Calculated properties

Task: estimate the r²SCAN result for RbScO2 in No. 194 (at 4.5 GPa).
Answer: volume 14.1 Å³/atom
In the lab, RbScO2 (P63/mmc) at ambient pressure shows a volume of 14.63 Å³/atom (diffraction).